First-principles data

Calculations on AlZnNi₃Sr (P2/m) with r²SCAN yield a D(E) averaged from about 0.2 eV below to about 0.2 eV above EF of 0.548 states/eV per atom, an unscreened plasma energy averaged over polarisation directions of 4.322 eV and a ρ0λ averaged over transport directions of 12.88 10⁻¹⁶ Ω m².

Calculations on GaNi₂Si (P6₃/mmc) with HSE yield a D(E) averaged from about 0.2 eV below to about 0.2 eV above EF of 0.233 states/eV per atom.

With HSE, we obtain for VNiP₂ (P6₃/mmc) a D(E) averaged from about 0.2 eV below to about 0.2 eV above EF of 0.304 states/eV per atom.

Calculations on Fe5Sn (Cmmm) with HSE yield a D(E) averaged from about 0.2 eV below to about 0.2 eV above EF of 0.321 states/eV per atom, a spin polarisation of the electronic states near the Fermi level of -27.05 % and a max. atomic spin moment ms of 3.143 μ_B.

Calculations on Hf2InC (R3m) with GGA-PBEsol yield a D(E) averaged from about 0.2 eV below to about 0.2 eV above EF of 0.245 states/eV per atom and a mean Fermi speed of 6.206 10⁵ m/s.

With LDA, we obtain for TiSe₂ (P6₃mc) a D(E) averaged from about 0.2 eV below to about 0.2 eV above EF of 0.356 states/eV per atom.

With r2SCAN+SOC, we obtain for AgInSn2 (P4/mmm) a D(E) averaged from about 0.2 eV below to about 0.2 eV above EF of 0.398 states/eV per atom and a mean Fermi speed of 9.556 10⁵ m/s.

Calculations on MoPt (Pmma) (-1.6% biaxial strain in the (010) plane) with GGA-PBEsol yield a D(E) averaged from about 0.2 eV below to about 0.2 eV above EF of 0.762 states/eV per atom, a mean Fermi speed of 3.546 10⁵ m/s, a total energy per atom referenced to zero strain of 15.49 meV/atom and an average in-plane normal stress (+ tensile, − compressive) of -10.33 GPa.

With GGA-PBEsol, we obtain for CdHg2Mn2O5 (R3m) a D(E) averaged from about 0.2 eV below to about 0.2 eV above EF of 0.292 states/eV per atom, a spin polarisation of the electronic states near the Fermi level of 60.48 % and a max. atomic spin moment ms of 4.037 μ_B.

With LDA, we obtain for Hf5Se (C2/m) a D(E) averaged from about 0.2 eV below to about 0.2 eV above EF of 1.097 states/eV per atom.

With GGA-PBEsol, we obtain for Nb₄N₅ (I4/m) (+1.5% strain along the [100] axis, no transverse cell relaxation) a D(E) averaged from about 0.2 eV below to about 0.2 eV above EF of 0.220 states/eV per atom, a total energy per atom referenced to zero strain of 4.318 meV/atom and a uniaxial stress (tension positive) of 8.037 GPa.

With WC, we obtain for L12 PtNi3 (Pm-3m) (+1% biaxial strain in the (001) plane) a D(E) averaged from about 0.2 eV below to about 0.2 eV above EF of 1.641 states/eV per atom, a mean Fermi speed of 2.534 10⁵ m/s, a spin polarisation of the electronic states near the Fermi level of -63.63 % and a max. atomic spin moment ms of 0.728 μ_B.

Calculations on GaPtYSc (Amm2) with r2SCAN+SOC yield a D(E) averaged from about 0.2 eV below to about 0.2 eV above EF of 0.669 states/eV per atom and a mean Fermi speed of 3.348 10⁵ m/s.

Calculations on AlCuHf (Immm) (using the HfCuZn cell parameters) with HSE yield a D(E) averaged from about 0.2 eV below to about 0.2 eV above EF of 0.566 states/eV per atom.

With MS2, we obtain for GaCoRe₂ (F4̄3m) (using the Mn₂CoGa cell parameters) a D(E) averaged from about 0.2 eV below to about 0.2 eV above EF of 0.336 states/eV per atom, a mean Fermi speed of 3.743 10⁵ m/s, a spin polarisation of the electronic states near the Fermi level of 35.39 % and a max. atomic spin moment ms of 1.499 μ_B.

With OFR2, we obtain for ScY₂AgC (P4/mmm) (using the MgY₂ScC cell parameters) a D(E) averaged from about 0.2 eV below to about 0.2 eV above EF of 1.142 states/eV per atom.

With HSE, we obtain for Pd₂PtTi (Cmcm) a D(E) averaged from about 0.2 eV below to about 0.2 eV above EF of 0.229 states/eV per atom.

Calculations on MoAs₂ (P6̄m2) (using the CrAs₂ cell parameters) with r²SCAN yield a D(E) averaged from about 0.2 eV below to about 0.2 eV above EF of 0.064 states/eV per atom.

Calculations on GaYLa₂ (P4/mmm) with r2SCAN+SOC (remark: doubtful) yield a D(E) averaged from about 0.2 eV below to about 0.2 eV above EF of 0.931 states/eV per atom.

With OFR2, we obtain for antiperovskite InSc₃N (uniaxially strained by -3.6% along [110]) a D(E) averaged from about 0.2 eV below to about 0.2 eV above EF of 0.463 states/eV per atom, a total energy per atom referenced to zero strain of 16.23 meV/atom and a uniaxial stress (tension positive) of -8.474 GPa.

With SCAN+rVV10, we obtain for V₂MoS₆ (R3̄) a D(E) averaged from about 0.2 eV below to about 0.2 eV above EF of 0.549 states/eV per atom.

With r²SCAN, we obtain for Ni5Sn (C2/m) a D(E) averaged from about 0.2 eV below to about 0.2 eV above EF of 1.200 states/eV per atom.

With PBEsol+SOC, we obtain for Cu3Au-type Mn₃Ge (+1% equibiaxial strain in (001)) a D(E) averaged from about 0.2 eV below to about 0.2 eV above EF of 1.182 states/eV per atom, a max. atomic spin moment ms of 2.367 μ_B and a largest orbital moment magnitude on any atom of 0.017 μ_B. Measurements on unstrained Mn3Ge (Pm-3m) find an ordered moment of 0.87 μB (powder, for Mn, saturation magnetisation per Mn).

Calculations on Rh2CdHg3 (Cmmm) (+3% uniaxial strain along [010]) with GGA-PBEsol yield a D(E) averaged from about 0.2 eV below to about 0.2 eV above EF of 0.383 states/eV per atom, a total energy per atom referenced to zero strain of 4.389 meV/atom and a uniaxial stress (tension positive) of 2.691 GPa.

Calculations on PdW₈ (I4/mmm) with WC yield a D(E) averaged from about 0.2 eV below to about 0.2 eV above EF of 0.837 states/eV per atom.

Calculations on BiMoAs (C2/m) with optB86b-vdW yield a D(E) averaged from about 0.2 eV below to about 0.2 eV above EF of 0.722 states/eV per atom.

Calculations on Al₅Ge₃ (P1) (using the Si₅Ge₃ cell parameters) with LDA yield a D(E) averaged from about 0.2 eV below to about 0.2 eV above EF of 0.480 states/eV per atom.

Calculations on Nb4B2SnSb (P-6m2) (on the lattice of Nb4B2SnAs) with rSCAN yield a D(E) averaged from about 0.2 eV below to about 0.2 eV above EF of 0.291 states/eV per atom.

Calculations on RuSi₂ (I4/mcm) (using the CoSi₂ cell parameters) with HSE yield a D(E) averaged from about 0.2 eV below to about 0.2 eV above EF of 0.417 states/eV per atom.

Calculations on AgZn₃ (P6̄m2) with GGA-PBEsol (remark: doubtful) yield a D(E) averaged from about 0.2 eV below to about 0.2 eV above EF of 0.208 states/eV per atom and a mean Fermi speed of 11.92 10⁵ m/s.

With r²SCAN, we obtain for GeVCSn (Cc) (at 5 GPa) a D(E) averaged from about 0.2 eV below to about 0.2 eV above EF of 0.407 states/eV per atom.

Calculations on PbGe3Si (Imm2) (+1.5% uniaxial strain along [010]) with r2SCAN+SOC yield a D(E) averaged from about 0.2 eV below to about 0.2 eV above EF of 0.068 states/eV per atom.